Simulation summary

At the DFT-r2SCAN level, In₃Al₂P₃As₂ (R3m) shows a CBM effective mass of 0.10 m_0.
At the DFT-PBEsol level, MoCu5 (Cmmm) shows a density of 9.401 g/cc, a mean NN distance of 2.491 Å, a lattice constant a of 4.228 Å, a cell length b of 8.160 Å, a lattice parameter c of 4.235 Å and an average nearest-neighbor distance at the 12-coordinate Cu site of 2.628 Å.
At the DFT-HSE06 level, YGeTaO6 (P312) (-3% biaxial strain in the (0001) plane, other dimensions held) shows a calculated energy band gap of 5.56 eV.
At the DFT-r2SCAN level, MnCu₄Al₅ (P4/mmm) (remark: doubtful: it includes the strain energy of another functional's geometry) shows a ΔHf of -0.20 eV per atom.
At the WC level, Mg₂GeTe₄ (I-42m) shows a CBM effective mass of 0.60 m_0.
According to rev-vdW-DF2, ZrTiSnS₆ (P3m1) has a volume of 21.5 Å³/atom.
According to B3LYP, chalcopyrite cadmium germanium arsenide (-2.4% biaxial strain parallel to (100)) (remark: doubtful: the gap is so narrow that the bands may be crossed or inverted) has a calculated energy band gap of 0.10 eV. When unstrained CdGeAs2 (I-42d) is measured, the band gap is 0.57 eV.
According to DFT-HSE06, MgCoNi₃O₈ (R-3m) (-3% biaxial strain parallel to (11-20)) has a near-Fermi-level density of states (DOS, window half-width ≈ 0.4 eV) of 0.385 states/eV per atom, an elastic strain energy of 14.49 meV/atom and an average in-plane stress (σxx + σyy)/2 (tensile > 0) of -8.018 GPa.
At the DFT-r2SCAN level, Sr₂Mo₂CP₂ (C2/m) shows a lattice constant a of 11.57 Å, a cell length b of 3.910 Å, a lattice parameter c of 7.312 Å, a density of 5.193 g/cc, a mean NN distance of 2.345 Å and a conventional unit cell angle β of 121.5 deg.
According to vdW-DF-C09, cubic barium metaplumbate has a ΔHf of -2.00 eV per atom.
According to PET-OMAD-S+D3(BJ) (machine-learned potential), carbon tetrafluoride phase II (pressure: 0.5 GPa) has a volume of 13.1 Å³/atom. Experimentally, CF4 (C2/c) at ambient pressure has a volume of 13.32 Å³/atom (diffraction).
According to DFT-PBEsol, Gd2Zr2O7 (C2/m) has a ΔHf of -3.49 eV per atom.
At the DFT (LDA) level, Fe₁₃Ga₃ (Amm2) shows a near-Fermi-level density of states (DOS, window half-width ≈ 0.4 eV) of 0.953 states/eV per atom, a spin polarisation of the electronic states near the Fermi level of -20.69 % and a largest on-site spin moment of 2.361 μ_B.
At the rVV10 level, Ge₃H₁₀Cl₂N₂O₄ (P-1) (remark: without LO-TO splitting) shows a highest phonon wavenumber at q = 0 (without LO–TO splitting) of 3363 1/cm.
At the DFT-PBEsol level, BaMg₂Si₂O₇ (C2/c) (-1% uniaxial deformation along [100]) (remark: without LO-TO splitting) shows a highest phonon wavenumber at q = 0 (without LO–TO splitting) of 1014 1/cm.
According to rev-vdW-DF2, Nb₂MoS₂Se₄ (P3m1) has a lattice constant a of 3.349 Å, a lattice parameter c of 19.59 Å, a density of 5.777 g/cc, a mean NN distance of 2.543 Å, a shortest bond length from S to its first coordination sphere of 2.454 Å and a longest S bond length in the first coordination shell of 2.456 Å.
At the BEEF-vdW level, V₃IrN (Pm-3m) shows a near-Fermi-level density of states (DOS, window half-width ≈ 0.2 eV) of 0.846 states/eV per atom, a G_VRH of 117.2 GPa, a Young's modulus (Voigt–Reuss–Hill average) of 305.6 GPa, a c11 of 459.5 GPa, a c12 of 158.7 GPa and a c44 of 99.16 GPa.
At the optB88-vdW level, IrRu₇ (Fm-3m) shows a near-Fermi-level density of states (DOS, window half-width ≈ 0.2 eV) of 1.035 states/eV per atom.
At the PBEsol+D3(BJ) level, MgCd₃Zn₂Se₆ (Cm) ((001) in-plane biaxial strain of -1.5%, no out-of-plane cell relaxation) shows a calculated Eg^dir of 1.068 eV.
At the DFT-r2SCAN level, FePt₄Zn (P4/mmm) (-1.5% biaxial strain parallel to (001)) shows a total magnetic moment per atom of 0.65 Bohr magnetons per atom.
According to PET-OMat-S (machine-learned potential), AlNb₄Mo₅ (P4/mmm) has a c44 of 36.87 GPa, a Poisson's ratio νH in the Hill approximation of 0.378, a polycrystalline P-wave velocity of 5.559 km s⁻¹, a vt (polycrystal) of 2.463 km s⁻¹ and a θD^el of 324.1 K.
According to DFT-r2SCAN, SrMoFeP₂ (I-4m2) has a c13 of 59.03 GPa, a c33 of 108.1 GPa, a c44 of 26.69 GPa, a largest on-site spin moment of 2.461 μ_B, a Poisson's ratio νH in the Hill approximation of 0.313 and a polycrystalline P-wave velocity of 5.071 km s⁻¹.
According to DFT-PBEsol, Sc₃AlIn₂F₁₄ (Imm2) has a CBM effective mass of 3.54 m_0.
At the PET-OMAD-S (machine-learned potential) level, Cs₂Te₅ (C2/m) shows a ΔHf of -0.57 eV per atom.
According to DFT-HSE06, B₂AsN (P-4m2) has a volume of 9.3 Å³/atom.
At the r²SCAN+rVV10 level, C₄H₁₆Cl₄FeN₂ (P2₁/c) (pressure: 0.5 GPa) shows a total magnetic moment per atom of 0.15 Bohr magnetons per atom.
At the DFT-HSE06 level, Pt₂CoPdNi₄Si₄ (Amm2) (+1% biaxial strain parallel to (001)) shows a volume of 12.2 Å³/atom.
At the rVV10 level, C₄Cl₃CoO₄Ge (R3) (in the C₄Cl₃CoO₄Si lattice) shows a calculated energy band gap of 2.51 eV.
According to DFT-HSE06, Rb₂CaMgSb₂ (Ima2) has a volume of 37.7 Å³/atom.
At the PET-OMat-S (machine-learned potential) level, Ti₃Ge (Pm-3n) shows a ΔHf of -0.41 eV per atom.
According to r²SCANh, Al₈N₂AsP₃Sb₂ (C2) (in the Ga₈N₂AsP₃Sb₂ lattice) has an absorption edge at α = 10 μm⁻¹ of 2.713 eV, a power reflection coefficient at 589 nm of 28.61 %, an index of refraction n for 589 nm light of 3.300, a 589 nm extinction coefficient of 0.003, an index of refraction n for 193 nm light of 1.949 and a 193 nm extinction coefficient of 2.598.
According to MACE-MPA-0 (machine-learned potential), MnAl₆Pb₂ (P-62m) (remark: doubtful: it relaxed to a cell whose proportions differ from the given one's by over 8%) has a compression modulus of 56 GPa.